DFT results

tetragonal CrSnF₄ (I4/mcm) by r2SCAN+U (remark: the magnetic order is undecided) -> total magnetic moment per atom 0.67 μ_B/atom
TaIn8S (P-3m1) by r2SCAN+rVV10 -> E_f -0.18 eV per atom
rhombohedral Li₃Eu₄As₃F₂ (R3m) by DFT-r2SCAN (remark: the magnetic order is undecided) -> total magnetic moment per atom 2.33 μ_B/atom
cubic BaPdTe (P2₁3) by DFT-r2SCAN -> E_f -1.20 eV per atom
ReNiB (Pnma), no spin by DFT-r2SCAN -> shear modulus μ 136 GPa, elastic modulus 360 GPa
cubic TiNb₃Ru₄ (Im-3m) by DFT-PBE -> ρ 9.68 g/cm³, ΔE vs. competing phases 24 meV atom⁻¹, atomisation energy per atom 6.97 eV per atom, DOS at the Fermi level 1.46 per eV per atom
monoclinic CoSiO₃ (C2/c) by r2SCAN+U -> cell volume per atom 10.9 Å^3/atom; vs expt.: CoSiO3 (Pbca): volume 10.62 Å³/atom (diffraction)
Ta2Ni9Zn (P-3m1) by DFT-PBEsol -> total magnetic moment per atom 0.00 μ_B/atom
K2NaOsO6 (Imm2) by DFT-r2SCAN -> total magnetic moment per atom 0.00 μ_B/atom
orthorhombic Ag₂RaGeTe₄ (I222) by DFT-HSE06 -> computed E_g 0.14 eV
monoclinic Li₂MgO₂ (P2₁/c) by DFT-HSE06 -> computed direct gap E_g^dir 5.80 eV
hematite (Fe₂O₃) by r2SCAN+rVV10 -> maximum altermagnetic spin splitting 0.43 eV, mean altermagnetic band splitting 0.075 eV, energy gain of the most stable altermagnetic configuration over the lowest non-altermagnetic one 146.5 meV per magnetic atom